Calculated properties

Zr6AlSb (space group P-6m2, no. 187), under an applied pressure of 7.5 GPa; GGA-PBEsol; cell volume per atom: 19.7 Å³/atom
TiMo (space group Pm-3m, no. 221); r²SCAN; density ρ: 7.594 g/cm³; average nearest-neighbor distance ⟨d_NN⟩: 2.734 Å; a-axis length: 3.156 Å; minimum distance from Mo to any other atom: 2.734 Å
SnHfO4 (space group P-421m), -3% uniaxial strain along [110]; GGA-PBEsol; hole effective mass (harmonic mean over directions): 1.697 m0; energy relative to the unstrained structure: 13.35 meV per atom; longitudinal stress in uniaxial tension (+) or compression (−): -11.39 GPa
LaYLu2O6 (space group Pm, no. 6), +2% axial strain along [100] at fixed cross-section; HSE06@PBE; calculated direct band gap: 5.302 eV
SrHg (space group Pm-3m, no. 221); GGA-PBE; D(E) averaged from about 0.2 eV below to about 0.2 eV above E_F: 0.659 states/eV per atom; mean Fermi speed: 6.135 10⁵ m/s; isotropic shear modulus μ (Hill approximation): 15.13 GPa; Young's modulus E in the Hill approximation: 38.40 GPa; elastic modulus C11: 44.16 GPa; elastic modulus C12: 19.42 GPa
Fe5ZnO8 (space group F-43m, no. 216); GGA-PBE; a-axis length: 8.463 Å; density ρ: 5.178 g/cm³; average nearest-neighbor distance ⟨d_NN⟩: 1.964 Å; shortest Zn–neighbor distance in the first coordination shell: 1.967 Å; maximum distance from Zn to its first-shell neighbors: 1.967 Å
antifluorite lithium sulfide; PET-OMat-S (machine-learned potential); bulk modulus: 41 GPa; vs experimental value: bulk modulus = 52 GPa
GeSi2C3 (space group P3m1, no. 156), at the lattice parameters of PbSi2C3; revTPSS; calculated direct band gap: 2.860 eV
RbAuC2N2 (space group R-3, no. 148), ε_biax = +0.8% in the (0001) plane; revPBE; cell volume per atom: 29.6 Å³/atom; vs experimental value: unstrained RbAuC2N2 (C2/c): volume = 22.07 Å³/atom (diffraction)
Cd5S2Se3 (space group I-4m2, no. 119); GGA-PBE; density ρ: 5.059 g/cm³; average nearest-neighbor distance ⟨d_NN⟩: 2.624 Å; a-axis length: 4.313 Å; lattice constant c: 30.46 Å; ⟨d_NN⟩ (Cd site, 4-fold coordination): 2.641 Å
SnGeBi4Te8, sheet, +1% uniaxial strain in its plane, at right angles to a shortest lattice vector; GGA-PBEsol; a-axis length: 4.290 Å; b lattice parameter: 7.535 Å; average nearest-neighbor distance ⟨d_NN⟩: 3.009 Å; z_max − z_min of the atomic positions: 11.21 Å; shortest Te–neighbor distance in the first coordination shell: 2.790 Å; maximum distance from Te to its first-shell neighbors: 3.306 Å
zirconium silicate (space group P63mc, no. 186), ε_biax = +3% in the (0001) plane; GGA-PBE; energy relative to the unstrained structure: 16.02 meV per atom; mean in-plane stress (negative in compression): 3.796 GPa
NbMo (space group R-3m, no. 166); GGA-PBEsol; softest optical mode frequency at q = 0 (negative if unstable): 176.5 cm^-1
HfTiS4 (space group P-3m1, no. 164); rSCAN; calculated direct band gap: 0.679 eV
BiSbTe3 (space group R3m); HSE03; calculated electronic band gap: 0.24 eV
LiAgTaNbO6 (space group R3); r²SCAN (remark: doubtful); hole effective mass (harmonic mean over directions): 2.001 m0
Pt5PdGe2Si (space group Amm2, no. 38), under an applied pressure of 6 GPa; r2SCAN+rVV10; calculated electronic band gap: 0.00 eV
HfZrPtSe6 (space group P3m1, no. 156); r²SCAN; D(E) averaged from about 0.2 eV below to about 0.2 eV above E_F: 0.069 states/eV per atom
LiFe2ZnAs2 (space group Pmma), +1% biaxial strain in the (001) plane; DFT-LDA; D(E) averaged from about 0.4 eV below to about 0.4 eV above E_F: 0.563 states/eV per atom
LaBiFe2O6 (space group R32, no. 155), under an applied pressure of 7.5 GPa; CHGNet 0.3.0 (machine-learned potential); cell volume per atom: 11.8 Å³/atom
Sc4YN5 (space group I4/mmm), -1% uniaxial strain along [001]; GGA-PBEsol; a-axis length: 3.239 Å; lattice constant c: 22.51 Å; density ρ: 4.766 g/cm³; average nearest-neighbor distance ⟨d_NN⟩: 2.199 Å; shortest N–neighbor distance in the first coordination shell: 2.174 Å; maximum distance from N to its first-shell neighbors: 2.358 Å
FeCo2Ni (space group P-6m2, no. 187); EAM (force field) (remark: without LO-TO splitting); highest-frequency Γ mode without LO–TO splitting: 308 cm^-1
CaPd2As2 (space group I4/mmm, no. 139), ε_biax = -4.5% in the (001) plane; PET-OMat-S (machine-learned potential); softest optical mode frequency at q = 0 (negative if unstable): 56.29 cm^-1
Al4P3As (space group Amm2, no. 38), ε_biax = -1.2% in the (001) plane; PET-OMat-S (machine-learned potential); softest optical mode frequency at q = 0 (negative if unstable): 76.32 cm^-1
Rb2Ge2Cl3I3 (space group Pmmm, no. 47); rev-vdW-DF2; cell volume per atom: 35.9 Å³/atom
InGaAlN3 (space group Cm, no. 8), ε_biax = -1% in the (001) plane; GGA-PBEsol; a-axis length: 11.94 Å; b lattice parameter: 3.228 Å; lattice constant c: 7.829 Å; density ρ: 5.767 g/cm³; average nearest-neighbor distance ⟨d_NN⟩: 1.943 Å; shortest Ga–neighbor distance in the first coordination shell: 1.898 Å
NbMo3Se8 (space group Pmm2, no. 25), +3% [001] uniaxial strain; GFN1-xTB (tight binding) (remark: doubtful: it relaxed to a cell whose proportions differ from the given one's by over 8%); D(E) averaged from about 0.4 eV below to about 0.4 eV above E_F: 0.326 states/eV per atom; energy relative to the unstrained structure: 6.045 meV per atom; longitudinal stress in uniaxial tension (+) or compression (−): 3.212 GPa
alpha-antimony trioxide, ε_biax = +0.5% in the (001) plane; DFT-LDA; average electron effective mass: 0.79 m0
Mo2SSe2Te (space group P3m1, no. 156), ε_biax = +0.8% in the (0001) plane; PBE+D3(BJ) (remark: without LO-TO splitting); highest-frequency Γ mode without LO–TO splitting: 420 cm^-1
Pt2GeSi (space group P4/mmm, no. 123), under an applied pressure of 8 GPa; GGA-PBE; cell volume per atom: 15.0 Å³/atom
Sn2Ge3 (space group R-3m), +1.6% biaxial strain in the (0001) plane, other dimensions held; GGA-PBE; average nearest-neighbor distance ⟨d_NN⟩: 2.624 Å; shortest Sn–neighbor distance in the first coordination shell: 2.698 Å; maximum distance from Sn to its first-shell neighbors: 2.898 Å
Rb2PtC2 (space group P-3m1, no. 164); HSE06@PBE; calculated electronic band gap: 1.89 eV